Simulation summary

- HfTiSi2O8 in I-4m2: LAK theoretical energy band gap 3.0 eV
- Ge7Sn in #156, biaxially strained by +1.5% in the (0001) plane: GFN1-xTB (tight binding) theoretical energy band gap 0.0 eV [observed: Ge7Sn (alloy, Fd-3m): band gap = 0.46 eV (film, 295 K, photoluminescence peak)]
- Cd2AsBr, two-dimensional structure, uniaxial strain of +2.4% in the sheet plane, transverse to the shortest primitive vector, no Poisson relaxation: r²SCAN (remark: doubtful: the gap is so narrow that the bands may be crossed or inverted) theoretical energy band gap 0.1 eV
- Si7Ge in P-43m, -1.2% biaxial strain in the (001) plane: r²SCAN theoretical energy band gap 0.5 eV
- GaBN2 in P-62m, at 2 GPa: r²SCAN+rVV10 theoretical energy band gap 2.5 eV
- Nb2WMo in Pmm2, +2% biaxial strain in the (001) plane, other dimensions held: GGA-PBEsol theoretical energy band gap 0.0 eV
- MoW3S8 in #25, -3.6% equibiaxial strain in (010), other strain components zero: HSE06@PBE theoretical energy band gap 1.3 eV [observed: Mo0.25W0.75S2 (alloy, P63/mmc): band gap = 2.27 eV (1 layer, 300 K, scanning tunnelling spectroscopy)]
- Hg2NBr in #160, at a pressure of 8 GPa: HSE theoretical energy band gap 0.0 eV